Computed values

Ge1 La2 Ru2 Si1 in No. 74 by vdW-DF3-opt2 -> ΔH_f -0.72 eV per atom
As3 Ba2 Ca2 Li4 Sb1 in No. 8 by SCAN+rVV10 -> calculated energy band gap 0.88 eV
C2H2O4 in P21/c, at 1 GPa by rVV10 -> V/N 8.9 A^3/atom [measured: C2H2O4 (P21/c) at ambient pressure: volume = 9.70 Å³/atom (228 K, diffraction)]
Cd1 S1 Te2 Zn2 in No. 21 by PET-OMAD-S (machine-learned potential) (remark: without LO-TO splitting) -> highest phonon wavenumber at q = 0 (without LO–TO splitting) 245 cm-1